Computed values

crystal & symmetry & theory & average volume per atom [Å^3/atom] & experiment \\
\hline
EuCe2BaO6 & Pmn2_1, #31 & hybrid DFT (HSE06) & 16.3 & - \\
TaHoN2 & Pnma, #62 & DFT (r2SCAN) & 12.4 & - \\
Ga2SiSe & I-42d, #122 & DFT (r2SCAN) & 23.1 & - \\
wurtzite AlN & P63mc & r²SCAN+rVV10 & 10.4 & volume 10.43 Å³/atom (diffraction) \\